Benchmark for LuPt2Si2 (I4/mmm)

Lattice constant c: calculated: r2SCAN 9.761 Å; PBEsol 9.788 Å | expt.: 9.939 Å (diffraction)
Volume: calculated: PET-OMat-S (machine-learned potential) 16.98 Å³/atom; r2SCAN 16.72 Å³/atom; r²SCAN+rVV10 16.55 Å³/atom; PBE 17.05 Å³/atom; HSE06 16.77 Å³/atom; MACE-MPA-0 (machine-learned potential) 16.75 Å³/atom; HSEsol 16.42 Å³/atom; PBEsol 16.47 Å³/atom | expt.: 16.67 Å³/atom (diffraction)
Lattice constant a: calculated: PBEsol 4.102 Å; r2SCAN 4.141 Å | expt.: 4.095 Å (diffraction)